DFT results

Compound	Symmetry	System	Method	Bulk modulus [GPa]	experiment
Heusler LuPd2Sn	-	-	PBEsol	133	-
GaAl2P3	I-4m2, tetragonal	-	PET-OMAD-S (machine-learned potential)	81	-
NiAs-type ScTe	P63/mmc	-	r²SCAN	67	-
HfPdSi	F-43m, cubic	-	PET-OMAD-S (machine-learned potential)	169	-
face-centered cubic Pd	-	-	LDA	229	bulk modulus 189 GPa (isothermal)
Nb3V	Fm-3m, cubic	-	PET-OMAD-S (machine-learned potential)	148	-
B2 CoGa	-	-	r²SCAN	203	-
wurtzite Si0.5Ge0.5	-	+2.4% isotropic strain within the (0001) plane	PBEsol	67	-
RuIr	P4/mmm	-	r²SCAN	360	-
NaCl-type TiB	-	-	PET-OMAD-S (machine-learned potential)	169	-
CdCl2	Pnnm, orthorhombic	-	LDA	45	-
wurtzite ZnSe	P63mc, hexagonal	-	PBEsol	65	ZnSe (zincblende, F-43m): bulk modulus 60 GPa
NaCl-type CaSe	-	-	LDA	57	bulk modulus 51 GPa (equation of state)
TiTaNb2	Fm-3m	-	PBEsol	169	-
ZrMoN2	P-6m2, hexagonal	-	PBEsol	304	-
Sc2InN3	I4/mmm	-	PBEsol	199	-